tetragonal lanthanum rhodium silicide LaRh2Si2 (I4/mmm), constrained to the LaCu2Si2 lattice by PBEsol => phonon-limited basal-plane resistivity at 300 K 31.31 uOhm cm, phonon-limited electrical resistivity ρc at 300 K 20.29 uOhm cm, EPC constant λ 0.485, electron mean free path at 300 K 6.371 nm
hexagonal close-packed osmium, biaxially strained by +1.6% in the (0001) plane by r2SCAN => phonon-limited basal-plane resistivity at 300 K 10.29 uOhm cm, phonon-limited electrical resistivity ρc at 300 K 5.982 uOhm cm, EPC constant λ 0.470, electron mean free path at 300 K 7.544 nm; vs experimental value: unstrained Os (P63/mmc): electron–phonon coupling constant 0.4; unstrained Os (hcp, P63/mmc): resistivity 9.5 μΩ cm (273 K); unstrained Os (hexagonal, P63/mmc): resistivity 9.5 μΩ cm (298 K)
zincite (zinc(II) oxide), biaxially strained by +1% in the (0001) plane by PBEsol on HSE06 bands+SOC => direction-averaged μe at 300 K 309.9 cm²/Vs, electron mobility at 300 K averaged over directions in the strained plane 340.9 cm²/Vs, electron mobility μ⊥ (perpendicular to the strained plane, T = 300 K) 248.1 cm²/Vs; vs experimental value: unstrained ZnO (wurtzite, P63mc): electron mobility 200 cm²/(V s) (bulk)
tetragonal gallium aluminum nitride GaAl2N3 (I-4m2) by PBEsol => formation energy -1.20 eV per atom
zinc-blende ZnS, biaxially strained by -1.5% in the (001) plane by PET-OMat-S (machine-learned potential) => energy relative to the unstrained structure 2.677 meV atom⁻¹, mean in-plane stress (negative in compression) -1.423 GPa
hexagonal tantalum molybdenum nitride Ta2MoN3 (P-6) by r2SCAN (remark: without LO-TO splitting) => highest Γ-point phonon frequency 673 cm^-1
full-Heusler YPd2Sn by PET-OMAD-S (machine-learned potential) => volume 18.7 A^3/atom; vs experimental value: volume 18.96 Å³/atom (diffraction)
zinc-blende CdTe (F-43m) by PBE+SOC => electron effective mass m* 0.05 m0; vs experimental value: electron mass 0.11 m_e (zincblende, 300 K)
CsCl-type IrGa, constrained to the IrAl lattice by PBE (remark: without LO-TO splitting) => highest Γ-point phonon frequency 189 cm^-1
BN (F-43m), -3% uniaxial strain along [110], other dimensions held by r2SCAN => energy relative to the unstrained structure 17.53 meV atom⁻¹, tension-positive uniaxial stress -32.07 GPa
rhombohedral BaTiO3 (R3m), +3% uniaxial strain along [0001], other dimensions held by GW (G0W0@PBE) => theoretical band-gap energy 4.15 eV; vs experimental value: unstrained BaTiO3 (tetragonal, P4mm): band gap 3.2 eV
hexagonal diamond elemental silicon, uniaxial strain ∥ [11-20]: +1.5% by MS2 => volume 20.3 A^3/atom; vs experimental value: unstrained Si (Fd-3m): volume 20.02 Å³/atom (diffraction)